DFT results

* orthorhombic P (Cmce, #64), neutral lattice vacancy (Vac_P), supercell size: 48 atoms: r2SCAN near-Fermi-level density of states (DOS, window half-width ≈ 0.4 eV) 0.094 states/eV per atom
* chalcopyrite CdGeP2 (I-42d, #122), magnesium on the cadmium site (Mg_Cd), site fraction 1/8: HSE06@PBE calculated largest gap near EF 1.685 eV, calculated occupied-unoccupied gap 1.685 eV; vs experiment: undoped CdGeP2 (chalcopyrite, I-42d): band gap 1.8 eV (298 K)
* rhombohedral ordered Si0.5Ge2.5N4 (R-3m, #166): r2SCAN E_f -0.3 eV per atom
* chalcopyrite AgInS2(110) surface, 4.1-Å-thick slab: PBEsol+D3(BJ) VBM depth below vacuum 6.1 eV
* hexagonal LiO, phosphorus on the oxygen site (P_O), site fraction 1/16: SevenNet-0 (machine-learned potential) substitution energy 3.3 eV
* rhombohedral TiNbC2(11-20) surface (R-3m, #166), 7.7-Å-thick slab: PBEsol average nearest-neighbor distance 2.107 Å, film thickness t from the outermost nuclear positions 6.151 Å, shortest interatomic contact 2.026 Å
* hexagonal TiMoS4 (P-6m2, #187), phosphorus on the sulfur site (P_S) (next to 3 Mo), site fraction 1/16: r2SCAN+D3(BJ) a-axis lattice constant 3.259 Å, c lattice constant 11.95 Å, mean distance between the dopant and its 3 nearest neighbours 2.413 Å, relative change in mean atomic volume -0.538 %
* M'-LuTaO4: r2SCAN+D3(BJ) direction-averaged optical dielectric constant 4.403, zero-frequency electronic refractive index (directional average) 2.098; vs experiment: electronic permittivity 4.18 (M'-type fergusonite, P2/a, ceramic, 300 K, infrared reflectivity fit)
* Ge3SiO8 (C2), neutral Ge vacancy (site 2 of 2), 24-atom cell: r2SCAN average outward breathing displacement of the defect's nearest neighbours -0.374 Å, maximum change in position of a host atom 0.704 Å
* AlGaS3 (R3c): PET-OMat-S (machine-learned potential) cell volume per atom 18 Å³ per atom
* orthorhombic VSnO4 (Cmmm, #65), neutral vanadium vacancy defect (Va_V), 24-atom supercell, referenced to the pure elements: LDA (remark: doubtful: it includes the strain energy of another functional's geometry) formation energy E_f 7.6 eV
* rhombohedral CdZn4S4Te(010) surface (R3m, #160), 6.0-Å-thick slab: MACE-MPA-0 (machine-learned potential) surface energy σ 0.3 J/m^2
* trigonal TiO2(10-11) surface (P3_121, #152), 3.9-Å-thick slab: rigid-ion Morse (force field) surface energy σ 1.1 J/m^2; vs experiment: TiO2 (rutile, P42/mnm): mean surface energy 2.2 J/m² (surface enthalpy)
* tetragonal NaLiBaSrH6 (I-4m2, #119): PBE E_mix (ref. NaLiBa2H6 and NaLiSr2H6, both Fm-3m) 4.312 meV per atom
* trigonal ordered InAs0.5Sb0.5(11-20) surface (P3m1, #156), 8.9-Å-thick slab: PBE+D3(BJ) (remark: doubtful: it includes the strain energy of another functional's geometry) surface energy σ 0.5 J/m^2
* Al5GaNP2As3 (Cm), neutral As vacancy (site 1 of 3), 36-atom cell: r2SCAN average outward breathing displacement of the defect's nearest neighbours -0.186 Å, maximum change in position of a host atom 0.564 Å
* triclinic Ga2Al3As3Sb2 (P1, #1), neutral aluminum antisite on the antimony site (Al_Sb) (next to 3 Al and 1 Ga), supercell size: 30 atoms: PBE (remark: doubtful) total spin moment ms of the cell 0.165 μ_B, largest single-site spin moment (m_max) 0.011 μ_B
* TiNbGa2 (Pmmm): r2SCAN (remark: doubtful: it includes the strain energy of another functional's geometry) E_f -0.4 eV per atom
* 1T-RhTe2 (P-3m1): r2SCAN near-Fermi-level density of states (DOS, window half-width ≈ 0.2 eV) 0.523 states/eV per atom, ⟨vF⟩ 6.127 10⁵ m/s
* tetragonal Sc2BC2(110) surface (I4/mmm, #139), 4.7-Å-thick slab: PBE average nearest-neighbor distance 1.768 Å, film thickness t from the outermost nuclear positions 2.401 Å, shortest interatomic contact 1.486 Å
* NiAl3 (R-3m), (11-20) surface, 8.4 Å film: PBEsol WF 4.2 eV
* orthorhombic TiCoSi(010) surface (Pnma, #62), 5.5-Å-thick slab: MACE-MPA-0 (machine-learned potential) surface energy σ 2.6 J/m^2
* cubic MnZn(110) surface (Pm-3m, #221), 4.2-Å-thick slab: PBEsol surface energy σ 1.8 J/m^2
* hexagonal Sr3CrN3(0001) surface (P6_3/m, #176), 13.1-Å-thick slab: PW91 (remark: doubtful) near-Fermi-level density of states (DOS, window half-width ≈ 0.2 eV) 0.224 states/eV per atom